We ran r²SCAN+rVV10 on NiAs-type barium oxide (P6$_3$/mmc) (under biaxial strain of -0.8% in the (11$\bar{2}$0) plane) and found that its elastic strain energy is 1.301 meV atom⁻¹ and its average in-plane normal stress (+ tensile, − compressive) is -1.097 GPa.
When YCuTe2 (C2/m) is calculated with PET-OMAD-S (machine-learned potential), the lowest optical-branch frequency at the BZ center (negative for an imaginary mode) is 47.55 cm⁻¹.
When triclinic C$_{16}$H$_{48}$Ge$_4$Tl$_2$P$_2$ (P$\bar{1}$) is calculated with rVV10 (remark: doubtful: the cell isn't fully relaxed), the orientationally averaged effective hole mass (harmonic average) is 6.244 mₑ.
When cubic Ti$_2$Pt$_6$B (Fm$\bar{3}$m) is calculated with BEEF-vdW, the volume is 15.2 Å³ per atom.
We ran PET-MAD-S 1.6 (machine-learned potential) on tetragonal Ti$_7$Pb (I4/mmm) (remark: without LO-TO splitting) and found that its highest-frequency Γ mode without LO–TO splitting is 231 cm⁻¹.
When Ni3AuIn2 (P6/mmm) is calculated with PET-OMat-S (machine-learned potential), the Voigt–Reuss–Hill shear modulus is 36.26 GPa, the polycrystalline Young's modulus (Hill) is 97.91 GPa, the C11 is 165.0 GPa, the C12 is 100.8 GPa, the C13 is 67.84 GPa and the C33 is 178.4 GPa.
When monoclinic Ta$_2$Co$_7$ (C2/m) is calculated with PBEsol+DMFT, the largest local d moment surviving at long times in the paramagnet is 0.533 μ_B, the largest instantaneous d-shell magnetic moment is 1.529 μ_B and the QP mass enhancement is 1.810.
We ran DFT-PBEsol on rhombohedral Ti$_3$FeS$_6$ (R$\bar{3}$) and found that its formation enthalpy is -1.32 eV atom⁻¹.
In the lab, TiRu (Pm-3m) shows a volume of 14.47 Å³/atom (diffraction). We ran vdW-DF3-opt2 on B2 TiRu (Pm-3m) and found that its volume is 14.3 Å³ per atom.
When monoclinic WMo$_2$TaO$_8$ (P2/m) (+3.38% [100]/[001] shear strain) is calculated with DFT-HSE06, the N(E) within ~0.4 eV of E$_F$ is 0.250 states/eV per atom.
We ran DFT-HSE06 on monoclinic K$_3$LuH$_2$F$_4$ (C2/m) and found that its computed E$_g$^dir is 5.601 eV.
We ran DFT-r2SCAN on monoclinic Co$_2$Ni$_2$CuAl$_5$ (P2/m) and found that its a is 6.404 angstrom, its b is 2.823 angstrom, its length of lattice vector c is 6.503 angstrom, its theoretical density is 6.127 g/cm3, its average nearest-neighbor distance ⟨d$_{NN}$⟩ is 2.462 angstrom and its conventional unit cell angle β is 90.90 deg.
When monoclinic Sr$_3$Ga$_2$As$_4$ (C2/m) (ε_[010] = +1%, uniaxial) is calculated with BEEF-vdW, the N(E) within ~0.2 eV of E$_F$ is 0.080 states/eV per atom.
We ran DFT-r2SCAN on monoclinic ordered GeSe$_{0.25}$Te$_{0.75}$ (Cm) (+1.8% [010]/[001] shear strain) and found that its computed VBM–CBM gap is 0.43 eV.
When orthorhombic Sr$_4$Pd$_8$Bi$_3$Sb (Fmm2) (under biaxial strain of +1.5% in the (010) plane) is calculated with DFT-r2SCAN, the volume is 24.7 Å³ per atom.
We ran BEEF-vdW on Cu6SnWSe8 (F-43m) and found that its computed E$_g$^dir is 0.218 eV.